Nb3HfSi4 in Pm, uniaxial strain ∥ [100]: +2.4%, transverse dimensions constant by DFT-PBEsol → electronic DOS in a window of about ±0.2 eV centered on the Fermi energy 0.536 states/eV per atom
NiFeP6 in C2/m by DFT-PBE → largest local spin magnetic moment μ_spin 0.000 μ_B
AgCo in P63/mmc by PET-OMat-S (machine-learned potential) → bulk modulus K 127 GPa
Y3GaSc2N6 in Cm by DFT-PBEsol → orientationally averaged effective hole mass (harmonic average) 0.535 m_0
V2KCs3F12 in P-4m2 by PBE+U → cell parameter a 6.520 angstrom, lattice parameter c 8.722 angstrom
GaIn3Se2S2 in R3m, biaxially strained by -1.5% in the (0001) plane, cell otherwise fixed by DFT (LDA) → average electron effective mass 0.10 m_0
Ba2GeO4 in Pnma by DFT-PBE → computed minimum direct band gap 4.327 eV
Cu2CsCl3 in Cmcm, +4.5% biaxial strain parallel to (001) by DFT (r2SCAN) → cell parameter a 10.25 angstrom, lattice parameter b 12.76 angstrom, lattice parameter c 5.091 angstrom, volumetric mass density 3.653 g/cm3, ⟨dNN⟩ 2.530 angstrom, shortest Cs–neighbor distance in the first coordination shell 3.579 angstrom; vs observed: Cu2CsCl3 (Cmcm): a = 9.498, b = 11.887, c = 5.594 Å (diffraction, on the paper's own axes)
AuRbO2 in Cmcm by HSE06@PBE → computed minimum direct band gap 3.836 eV
Al2Ga2SbAs3 in R3m by LAK → computed minimum direct band gap 0.448 eV
R8 Si in R-3 by SCC-DFTB (tight binding) → computed minimum direct band gap 0.826 eV; vs observed: Si (phase not stated): smallest direct gap = 3.4 eV (4.2 K, at the Γ point)
La2MnHfO6 in P4/mmm, at 1.5 GPa by DFT-PBEsol → mean atomic volume 12.5 Å³/atom
Bi2Co2TiZr in P-4m2 by DFT-PBEsol → bulk modulus K 135 GPa
Ag2CeGe2 in I4/mmm, in the CeNi2Ge2 lattice by LDA (VWN) → computed VBM–CBM gap 0.00 eV
SrCoNO2 in P4/mmm by DFT-PBEsol (remark: doubtful) → degree of spin polarisation around EF -38.54 %, largest local spin magnetic moment μ_spin 0.385 μ_B
AlMn2ScC in P4/mmm, AFM, alternating (001) planes by DFT-PBEsol → electronic DOS in a window of about ±0.4 eV centered on the Fermi energy 0.700 states/eV per atom, largest local spin magnetic moment μ_spin 1.442 μ_B, energy referenced to the solution from a ferromagnetic initial guess -14.14 meV per Mn atom
cubic perovskite NbAgO3 by AM05 → mean atomic volume 12.4 Å³/atom; vs observed: NbAgO3 (Pbcm): volume = 12.15 Å³/atom (292 K, diffraction)
Ti3WSi2Ge2 in Pm, -1.2% biaxial strain parallel to (001) by DFT (r2SCAN) → maximum distance from Ti to its first-shell neighbors 3.019 angstrom, out-of-plane strain normal to (001) 0.894 %
PtMoSeTe3, sheet by DFT (r2SCAN) (remark: doubtful) → work function Φ 4.32 eV
InTiO3 in R3c by SevenNet-l3i5 (machine-learned potential) → lowest optical phonon frequency at Γ (imaginary shown as negative) -142.7 1/cm
cubic perovskite CrSrO3 in Pm-3m by r2SCAN+rVV10 → bulk modulus K 199 GPa; vs observed: bulk modulus = 178 GPa (perovskite, 298 K, high-pressure x-ray diffraction)
Nb3SnPb2O9 in P-3m1, uniaxial [11-20] strain of +1% by DFT-PBEsol → electronic DOS in a window of about ±0.4 eV centered on the Fermi energy 0.355 states/eV per atom, strain-induced change in total energy 0.185 meV/atom, σ (uniaxial, tension positive) 0.615 GPa
Sn3MgS4 in Pmm2, under an applied pressure of 4.5 GPa by rev-vdW-DF2 (remark: doubtful) → electronic DOS in a window of about ±0.2 eV centered on the Fermi energy 0.019 states/eV per atom
In2Cu3Ni3 in Pmm2 by PET-OMat-S (machine-learned potential) → bulk modulus K 136 GPa
HfCaO2S in P4/mmm, under an applied pressure of 3 GPa by SevenNet-l3i5 (machine-learned potential) (remark: without LO-TO splitting) → maximum zone-center phonon frequency (no LO-TO splitting) 516 1/cm
CoCrB8 in C2/m by PET-OMat-S (machine-learned potential) (remark: without LO-TO splitting) → maximum zone-center phonon frequency (no LO-TO splitting) 922 1/cm
TiZrSn2O6 in P4mm by SevenNet-l3i5 (machine-learned potential) → heat of formation -2.31 eV atom⁻¹
Ba2FeTaO6 in P4/mmm by DFT-PBEsol → electronic DOS in a window of about ±0.2 eV centered on the Fermi energy 0.234 states/eV per atom, degree of spin polarisation around EF -50.72 %, largest local spin magnetic moment μ_spin 3.256 μ_B
α-FeNaO2 by SCAN (remark: not the ground state) → largest local spin magnetic moment μ_spin 4.132 μ_B; vs observed: FeNaO2 (β, Pna21): ordered moment = 4.2 μB (for Fe, 290 K)
HfN in P63/mmc, at 5 GPa, starting from the NiAs-type structure by DFT-PBE (remark: doubtful: it includes the strain energy of another functional's geometry) → enthalpy relative to the P63/mmc phase 340.0 meV/atom
NiCuAl2 in P2/m, -1% biaxial strain in the (001) plane by DFT-PBE → electronic DOS in a window of about ±0.2 eV centered on the Fermi energy 0.354 states/eV per atom, Fermi-surface average of vF 6.786 10⁵ m/s
FeNi in C2/m by DFT-PBEsol (remark: doubtful: it includes the strain energy of another functional's geometry) → heat of formation 0.02 eV atom⁻¹